Simulation summary

We ran HSE06 hybrid DFT on SrP3 (C2/m) and found that its calculated band gap is 0.26 eV.

We ran r2SCAN meta-GGA on Zr3Cu4Si4 (Immm) and found that its volume is 14.9 Å³ per atom.

We ran r²SCAN, from the Fermi surface on La3Ru2CuI (R3m) and found that its mean plasma frequency is 2.02 eV.

We ran DFT (PBEsol) on Ti4AlSiC2 (P-6m2) and found that its density is 4.29 g/cm³ and its states at Fermi level is 0.39 per eV per atom.

When O3-NaTiS2 (R-3m) is calculated with r2SCAN meta-GGA, the ratio of the second-greatest to the greatest of the three principal plasma energies is 1, the mean ε2 of the transitions between bands from 800 to 2500 nm is 5.0, the mean absorption of a small sphere in water from 700 to 1350 nm is 11.8 μm² per μm³ and the mean absorption of a small sphere in water from 400 to 700 nm is 3.9 μm² per μm³.

We ran HSE06+D3 on antimony trifluoride (Pnma) and found that its calculated band gap is 5.74 eV. In experiments on SbF3 (Ama2), the optical gap is 4.3 eV (UV-vis-NIR absorption edge).

We ran r2SCAN meta-GGA on ordered Mg0.5Cd0.5O (R-3m) and found that its formation energy is -2.06 eV per atom.

We ran r²SCAN+rVV10 on Li2In2GeSe6 (Cc) and found that its formation energy is -0.82 eV per atom.

We ran HSE06 hybrid DFT on magnesium boron nitride (P4/mmm) and found that its calculated least direct gap is 1.48 eV.

We ran DFT (PBEsol) on LaCu2 (P6/mmm) and found that its coherence length without defects is 2651 nm, its product of λ and the phonons' mean square energy is 56 meV², its London penetration depth without defects is 45 nm and its logarithmic mean energy of the phonons that couple is 9.4 meV.

We ran a learned potential, quasi-harmonic to first order, on a structure that the potential relaxed and DFT didn't on Li4MnZr2Br12 (Cmmm) and found that its mean linear thermal expansion at 300 K by a learned potential is 33.4 10⁻⁶/K, its mean Grüneisen parameter at 300 K by a learned potential is 1.59, its thermal pressure coefficient at 300 K by a learned potential is 2.51 MPa/K, its thermal expansion along a at 300 K by a learned potential is 26.4 10⁻⁶/K, its thermal expansion along b at 300 K by a learned potential is 52.1 10⁻⁶/K and its thermal expansion along c at 300 K by a learned potential is 21.7 10⁻⁶/K.

When Th2ScSi6 (P6/mmm) is calculated with r2SCAN meta-GGA, the magnetic moment is 0.00 μB per atom.

We ran r²SCAN+rVV10 on ZrNiAl (P-62m) and found that its volume is 15.7 Å³ per atom.

When 1T-niobium ditelluride (P-3m1) is calculated with r²SCAN+rVV10, the density is 7.09 g/cm³, the energy above competing phases is 33 meV/atom, the cohesive energy is 4.44 eV/atom and the states at Fermi level is 0.57 per eV per atom. In the lab, NbTe2 (C2/m) shows a density of 7.6 g/cm³.

When TiNbC (R3m) is calculated with r2SCAN meta-GGA, the volume is 13.7 Å³ per atom.

We ran r2SCAN meta-GGA on rock-salt lithium chloride (gap: G0W0, wavelength: 157, thickness: 500) and found that its calculated Kane energy of the transition across the least direct gap is 11.75 eV.

When YMgPtIn4 (P4/mmm) is calculated with r2SCAN meta-GGA, the density is 7.93 g/cm³, the cohesive energy is 3.58 eV/atom and the states at Fermi level is 0.31 per eV per atom.

We ran r2SCAN meta-GGA on Ba2CuWO6 (I4/mmm) and found that its volume is 13.5 Å³ per atom. Experiment gives Ba2CuWO6 (I4/m) a volume of 13.37 Å³/atom (diffraction).

We ran r2SCAN meta-GGA on layered LiTiO2 (R-3m) and found that its formation energy is -2.84 eV per atom.

When FrNa2 (Imma) is calculated with r2SCAN meta-GGA, the formation energy is 0.04 eV per atom.

We ran r2SCAN meta-GGA on TiCuP (Pnma) and found that its density is 6.04 g/cm³, its energy above competing phases is 82 meV/atom, its cohesive energy is 4.78 eV/atom and its states at Fermi level is 0.22 per eV per atom.

We ran r²SCAN, of the electrons alone, at long wavelengths on calcium monofluorophosphate (P21/m) and found that its refractive index is 1.568 and its birefringence is 0.074.

We ran r2SCAN meta-GGA on Heusler Ru2TaAl (Fm-3m) and found that its volume is 14.5 Å³ per atom.

When Sr3MgPt2 (P21/m) is calculated with r²SCAN+rVV10, for the best-conducting or the mean polarisation (remark: above a zero of ε1 at 0.95 eV that is too damped to count), the energy of the lowest plasmon for the best-conducting or the mean polarisation is 7.20 eV.

We ran r2SCAN meta-GGA on Cs2BiReO6 (P3m1) and found that its density is 4.93 g/cm³, its energy above competing phases is 148 meV/atom and its cohesive energy is 4.50 eV/atom.

We ran HSE06 hybrid DFT on beta-strontium cyanamide and found that its calculated band gap is 4.38 eV.

We ran HSE06 hybrid DFT on vacancy-ordered double perovskite rubidium hexabromostannate (Fm-3m) and found that its calculated band gap is 2.35 eV.

When PdB (P213) is calculated with r2SCAN meta-GGA, the magnetic moment is 0.00 μB per atom.

We ran anisotropic Eliashberg theory in PBEsol on LiRh6BeP3 (P-6m2) and found that its superconducting temperature by anisotropic Eliashberg theory is 0.1 K.

We ran Boltzmann transport with scattering in proportion to the density of states (r²SCAN's bands fitted to HSE06's, with spin-orbit coupling) on MoSe2 (P-6m2) (temperature: 300, bands: hse06, doping: 19) and found that its Seebeck coefficient with 10¹⁹ electrons per cm³ at 300 K, with scattering in proportion to the density of states is -269 μV/K and its Seebeck coefficient with 10¹⁹ holes per cm³ at 300 K, with scattering in proportion to the density of states is 231 μV/K.

We ran r²SCAN+rVV10 on InSn2Se2Br (P3m1) and found that its density is 5.56 g/cm³, its energy above competing phases is 99 meV/atom and its cohesive energy is 3.24 eV/atom.

We ran r2SCAN meta-GGA on Hf3ZrP4 (P3m1) and found that its density is 8.58 g/cm³, its energy above competing phases is 0 meV/atom, its cohesive energy is 6.26 eV/atom and its states at Fermi level is 0.28 per eV per atom.